formula, space group, case, theory, remark, result, observed
rhombohedral Au1 Ni2 Sn4, R-3m, -, DFT-r2SCAN, -, a 4.239 Å; unit-cell edge length c 26.59 Å, a = 4.226 Å (diffraction)
cubic Fe1 S1 Se1, P2_13, "(001) slab, 13.8 Å film", HSE12, -, computed min. direct gap 3.074 eV, -
Hf6C5O, C2/m, -, r2SCAN+D3(BJ)-ATM, -, computed E_gap 0.00 eV, -
orthorhombic Co2 Fe2 Ni3 Pt1, Pmm2, "neutral Fe vacancy (next to 2 Co, 6 Ni and 4 Pt), 32-atom cell", r2SCAN+rVV10, -, average DOS within approximately ±0.4 eV of the Fermi level 0.684 states/eV per atom; spin polarization around the Fermi energy -60.23 %; total magnetization of the cell 45.55 μB; maximum local spin moment 3.243 μB, -
tetragonal Al4 Co1, I4/mmm, "Ga dopant on an Al site (12-fold site), 1 in 36", PET-OMat-S (machine-learned potential), -, substitution energy 0.10 eV, -
monoclinic Ge2 Sb3 Sc1 Te8, Cm, -, SG4, doubtful: it includes the strain energy of another functional's geometry, E_form -0.14 eV/atom, -
monoclinic Ta1 Te6 Zr2, C2/m, -, SCAN+rVV10, -, computed E_gap 0.00 eV, -
monoclinic Au4 Cu2 Li2 Zn1, C2/m, -, DFT-PBEsol, -, longitudinal wave velocity of the polycrystalline aggregate 3.518 km/s; transverse sound velocity v_t of the polycrystalline aggregate 1.599 km/s; θ_D from elastic constants 220.2 K, -
monoclinic Cu2 Hf1 S3, P2_1/m, "(010) slab, 7.3 Å film", DFT-HSE06, -, computed min. direct gap 2.302 eV, -
rhombohedral C8 Ge1 Mg8 N15, R3m, close pair, TM, -, total magnetization of the cell 2 μB; maximum local spin moment 0.518 μB, -
tetragonal Al3 Co2 Mn1, P4/mmm, "(110) slab, 4.0 Å film", DFT-HSE06, -, computed E_gap 0.00 eV, -
rhombohedral Co1 Ni1 Si2 V2, R-3m, "(11-20) slab, 3.8 Å film", DFT-PBEsol, -, average DOS within approximately ±0.2 eV of the Fermi level 0.998 states/eV per atom; spin polarization around the Fermi energy -15.92 %; maximum local spin moment 1.220 μB, -